First-principles data

At the GGA-PBE level, the (010) surface of In2GaAl2P5 [Cm] (4.0 Å film) shows a theoretical lowest direct band-gap energy E_dir of 2.121 eV. According to PBE+D3, a 2D sheet of Cl6 Mg2 Zn1 [C2/m] (number of layers: 2) has a theoretical lowest direct band-gap energy E_dir of 4.770 eV. At the GGA-PBEsol level, the (110) surface plane of S2 Se5 Sn7 [C2/m] (8.1 Å thick layer) shows a theoretical lowest direct band-gap energy E_dir of 0.844 eV. According to r2SCAN+D4, the (100) surface plane of Cd4 Hg1 Te5 [I-4] (20.5 Å thick layer) has a theoretical lowest direct band-gap energy E_dir of 1.002 eV. In the lab, bulk Cd4 Hg1 Te5 (alloy, F-43m) shows a band gap of 1.05 eV (300 K, optical transmission). According to HSE06@PBE, the (001) surface plane of moganite (SiO2) [C2/c] (13.7 Å thick layer) has a theoretical lowest direct band-gap energy E_dir of 3.946 eV. Experiment gives bulk SiO2 (P42/mnm) an optical gap of 8.75 eV (single crystal, 290 K, optical absorption threshold). At the PBEsol+D3 level, the (100) surface plane of As3 Ga5 P2 [Imm2] (3.9 Å thick layer) (remark: doubtful: the k-points may have missed a band edge, or a crossing of bands) shows a theoretical lowest direct band-gap energy E_dir of 1.755 eV. Measurements on bulk GaAs0.6P0.4 (alloy, F-43m) find a band gap of 1.91 eV (300 K). At the GGA-PBEsol level, the (100) surface plane of Se1 Te1 [C2] (22.3 Å thick layer) shows a theoretical lowest direct band-gap energy E_dir of 0.482 eV. In experiments on bulk Se0.5Te0.5 (alloy, P3121), the optical gap is 0.75 eV (approximate, nominal composition, optical absorption). According to HSE, the (11-20) surface of Ga2BAs3 [P3m1] (3.9 Å film) has a theoretical lowest direct band-gap energy E_dir of 2.444 eV. According to r²SCAN, the (11-20) surface plane of As1 In2 N1 [P3m1] (7.7 Å thick layer) has a theoretical lowest direct band-gap energy E_dir of 0.588 eV. According to HSE06@PBE, the (100) surface plane of alpha-CdSO4 (16.4 Å thick layer) has a theoretical lowest direct band-gap energy E_dir of 4.944 eV. According to r²SCAN, wurtzite CdS has a theoretical lowest direct band-gap energy E_dir of 1.575 eV. Experimentally, it has a band gap of 2.42 eV (bulk). At the r2SCAN+rVV10 level, ε-InSe [P-6m2] shows a theoretical lowest direct band-gap energy E_dir of 0.684 eV. When InSe (P-6m2) is measured, the band gap is 1.31 eV (4 K, near-band-edge photoluminescence peak). At the GGA-PBE level, the (10-10) surface plane of 4H-SiC (5.3-Å-thick slab passivated with hydrogen) shows a theoretical lowest direct band-gap energy E_dir of 3.159 eV. In the lab, bulk SiC (3C, F-43m) shows a smallest direct gap of 5.8 eV (X5v-X1c critical point transition, assigned with band calculation, reflectivity). At the HSE06@PBE level, a 2D sheet of Ge2 S1 Se1 [Pmc21] (number of layers: 2) shows a theoretical lowest direct band-gap energy E_dir of 1.852 eV. As measured, bulk Ge2 S1 Se1 (alloy, Pnma) has a smallest direct gap of 1.38 eV (polarised absorption and photoreflectance). According to GGA-PBE, the (11-20) surface plane of Cd1 Pb3 S4 [R-3m] (4.2 Å thick layer) has a theoretical lowest direct band-gap energy E_dir of 2.107 eV. At the HSE level, the (11-20) surface plane of As1 In2 Sb1 [P3m1] (8.9 Å thick layer) shows a theoretical lowest direct band-gap energy E_dir of 1.518 eV. In experiments on InAs0.50Sb0.50 (alloy, zinc blende, F-43m), the band gap is 0.11 eV (film, 5 K, magneto-infrared transmission).